DFT results

r2SCAN meta-GGA run on ordered Mg0.5Zn0.5S (space group Pna2_1, no. 33), (110) face finished: ionization potential = 6.74 eV
HSE06 hybrid DFT run on Pb2Ti3O8 (space group C2/m) finished: calculated electronic band gap = 3.15 eV
HSE06 with spin-orbit coupling where it matters, at 300 K run on LiScW2O8 (space group C2/c, no. 15), carriers: electrons finished: density of states effective mass for electrons mde with the HSE06 hybrid functional = 4.23 m0
OFR2 run on bcc Co finished: maximum local magnetic moment = 1.90 μB, saturation magnetization = 1.97 T, absolute DOS spin polarization at EF = 75 %, FM stabilisation energy against the most favourable competing order = 280 meV per magnetic atom; vs experiment: Co (Im-3m): ordered moment 1.7 μB (film, for Co); Co (bcc, Im-3m): saturation magnetisation 0.901 T (1.1 nm film on GaAs(001))
Boltzmann equation in the hybrid HSE06, with Lu's mass set to 45 run on BaLuCuS3 (space group Cmcm, no. 63), temperature: 300, mass of: Lu, mass: 45.0 finished: wave-like tunneling fraction of κL at 300 K from the HSE06 Boltzmann transport equation with one element's atomic mass altered = 6.55 %, four-phonon scattering fraction for heat-carrying phonons at 300 K (BTE, HSE06, one element's mass changed) = 9.6 %, median mean free path for heat conduction at 300 K from the phonon Boltzmann equation with HSE06 and a modified mass for one element = 15.3 nm, a-axis lattice thermal conductivity at 300 K (BTE, HSE06, atomic mass of one element modified) = 3.73 W/(m K), lattice thermal conductivity along the b axis at 300 K from the Boltzmann transport equation in HSE06 with the atomic mass of one element changed = 1.98 W/(m K), lattice thermal conductivity along the c axis at 300 K (BTE, HSE06) with the atomic mass of one element altered = 2.10 W/(m K)
r2SCAN+U run on Lu2V2O7 (space group P-1) finished: magnetic moment per atom = 0.18 μ_B/atom; vs experiment: Lu2V2O7 (pyrochlore, Fd-3m): saturation moment per atom 0.169 μB (4.2 K)
r2SCAN meta-GGA run on InZr2S4 (space group P2/m, no. 10) finished: bulk elastic modulus = 36 GPa
G₀W₀@r2SCAN run on ordered Sc0.5Ga0.5N (space group Pmc2_1, no. 26) finished: calculated direct–fundamental quasiparticle gap difference (G₀W₀, electron–hole interaction neglected) = 0.03 eV
r2SCAN+rVV10 run on Ga2Si4O11 (space group P-1, no. 2) finished: calculated minimum vertical gap between the valence and conduction bands = 4.26 eV
HSE06 hybrid DFT run on TbS2 (space group P21/c) (remark: 4f levels left out) finished: calculated electronic band gap = 0.99 eV
r2SCAN meta-GGA run on Y8ThN6 (space group R-3, no. 148) finished: mean atomic volume = 18.9 A^3/atom
r2SCAN meta-GGA run on ordered Sr0.75Ca0.25O (space group Pm-3m, no. 221) finished: volumetric mass density = 4.64 g/cm3, ΔE vs. competing phases = 38 meV/atom, cohesive energy per atom = 5.35 eV/atom
r2SCAN+rVV10, from the optical spectrum run on NbFeSi (space group Pnma) finished: conduction-electron plasma energy = 2.51 eV
r2SCAN meta-GGA run on Ir3Ge7 (space group Im-3m, no. 229) finished: volumetric mass density = 10.92 g/cm3, ΔE vs. competing phases = 8 meV/atom, cohesive energy per atom = 5.07 eV/atom, N(EF) = 0.07 per eV per atom
r2SCAN+rVV10 run on ordered GaAs0.25P0.75 (space group Amm2, no. 38) finished: mean atomic volume = 20.7 A^3/atom
r2SCAN meta-GGA run on Sr2Pt2In (space group C2/c) finished: volumetric mass density = 8.97 g/cm3, ΔE vs. competing phases = -29 meV/atom, cohesive energy per atom = 4.38 eV/atom, N(EF) = 0.35 per eV per atom
r2SCAN+rVV10 run on SnTe5 (space group P2/m, no. 10), (111) face finished: WF = 4.81 eV
r2SCAN meta-GGA run on BaY2PdO5 (space group P4/mbm, no. 127) finished: formation energy per atom = -2.96 eV/atom
r2SCAN+rVV10 run on Hf3N4 (space group Pnma), (101) surface finished: surface energy σ = 2.17 J m⁻²
r2SCAN meta-GGA run on PaRhAl5 (space group P4/mmm, no. 123), (111) face finished: WF = 3.91 eV
r2SCAN meta-GGA run on alpha-Hf, (21-30) face finished: surface energy σ = 2.05 J m⁻²
r2SCAN+D4 run on ordered Ta2Se0.5S0.5 (space group P4mm, no. 99) finished: magnetic moment per atom = 0.00 μ_B/atom
r2SCAN meta-GGA run on beta-Sr2SiO4 (space group P21/c) (remark: without LO-TO splitting) finished: highest Γ-point phonon frequency = 969 cm-1
GGA-PBEsol run on Ba3Pd6Pb5 (space group Immm, no. 71) finished: mean atomic volume = 24.3 A^3/atom